Calculated properties

compound	space group	method	remark	formation energy [eV per atom]	measured
tetragonal Y-Au-Sn-Al compound YAu2SnAl	P4/nmm, no. 129	r²SCAN	-	-0.66	-
cubic cesium potassium vanadium chloride Cs2KVCl6	Fm-3m, no. 225	TM	-	-1.89	-
La3Te4	I-43d	MACE-MPA-0 (machine-learned potential)	-	-1.65	-
trigonal Mg3Zn3S4Se2	P3m1, no. 156	PET-OMAD-S (machine-learned potential)	-	-1.04	-
CoNb2O6	C2/m	PBEsol	-	-2.19	-
triclinic V2RhSbO6	P1, no. 1	PBE+U	-	-1.86	-
trigonal Mo2Re2S5Te3	P3m1, no. 156	rVV10	-	-0.35	-
hexagonal Sr-Ca-Pt-Ga compound SrCaPt6Ga4	P6/mmm, no. 191	PET-MAD-S 1.6 (machine-learned potential)	-	-0.94	-
monoclinic sodium lutetium scandium telluride Na2LuScTe4	P2/m, no. 10	r²SCAN	-	-1.46	-
cubic chromium nickel sulfide CrNi3S4	P-43m, no. 215	PBEsol	-	-0.59	-
monoclinic C2H4N2Te2	P21/c, no. 14	rVV10	-	0.25	-
Mg2Ge2Se3Te3	Cm	LDA	doubtful: it includes the strain energy of another functional's geometry	-0.33	-
TiSn2S6	P-31m	r²SCAN+rVV10	-	-0.84	-
orthorhombic tungsten zirconium telluride WZrTe4	Cmm2, no. 35	MACE-MPA-0 (machine-learned potential)	doubtful: it includes the strain energy of another functional's geometry	-0.43	-
tetragonal Ba-Zn-Ga-Cd compound BaZnGa2Cd	I-4m2, no. 119	PBEsol	-	-0.36	-
Pb7STe6	R-3m	HSE06	doubtful: it includes the strain energy of another functional's geometry	-0.47	-
η-TiNi3	P63/mmc	TPSS	doubtful: it includes the strain energy of another functional's geometry	-0.49	formation enthalpy -140.16 kJ/mol (298 K)
monoclinic Li2GeTe3	Cc, no. 9	HSE06	doubtful: it includes the strain energy of another functional's geometry	-0.58	-
triclinic C20H10N4O2	P-1, no. 2	r²SCAN+D3(BJ)	doubtful: it includes the strain energy of another functional's geometry	-0.08	-
tetragonal yttrium cobalt iron germanide YCoFeGe2	I-4m2, no. 119	OFR2	-	-0.56	-
orthorhombic barium tantalum niobium oxide Ba2TaNbO7	Amm2, no. 38	r²SCAN	-	-3.28	-
tetragonal calcium iron boride CaFe2B2	I4/mmm, no. 139	LDA	-	-0.35	-
orthorhombic magnesium scandium oxide MgSc3O	Cmcm, no. 63	optB88-vdW	doubtful: it includes the strain energy of another functional's geometry	-1.34	-
trigonal strontium magnesium silver arsenide Sr3Mg2Ag2As4	P-3m1, no. 164	LDA	doubtful: it includes the strain energy of another functional's geometry	-0.89	-
YHfPt2	P4/mmm	RPA@r²SCAN	-	-1.12	-
tetragonal Fe-Pd-In compound FePd4In5	P4/mmm, no. 123	BEEF-vdW	-	-0.31	-
DyAuPb	F-43m	r²SCAN	-	-0.67	-
Mg2ScMoO6	C2/m	AM05	doubtful: it includes the strain energy of another functional's geometry	-2.58	-
tetragonal barium titanium lead oxide BaTiPb2O6	P4mm, no. 99	AM05	doubtful: it includes the strain energy of another functional's geometry	-2.03	-
hexagonal V-Au compound VAu2	P6/mmm, no. 191	MACE-MPA-0 (machine-learned potential)	not the ground state	0.18	-
rhombohedral Ga2PAs	R-3m, no. 166	PET-OMat-S+D3(BJ) (machine-learned potential)	-	-0.19	-
Pd3In7	Im-3m	r²SCAN	-	-0.45	formation enthalpy -430 kJ/mol (at 300 K, by direct drop calorimetry)